Simulation summary

Au$_{2}$Ti (I4/mmm, #139)
functional: PET-OMat-S (machine-learned potential)
formation enthalpy: -0.47 eV/atom

2H-Se$_{2}$W, -1.5% [0001] uniaxial strain
functional: PBE+D3(BJ)
computed smallest direct gap: 1.527 eV
observed: unstrained Se2W (P63/mmc): smallest direct gap = 1.62 eV (spectroscopic ellipsometry)

MnNi (R-3m), on the lattice of RuNi
functional: GGA-PBEsol
remark: doubtful
magnetization M: 1.24 μB/atom

MgO$_{6}$Zn$_{5}$ (Cm, #8), (001) in-plane biaxial strain of +1.6%
functional: GGA-PBE
harmonic mean of the directional hole effective masses: 0.548 m_e
strain energy: 3.202 meV atom⁻¹
average in-plane normal stress (+ tensile, − compressive): 2.655 GPa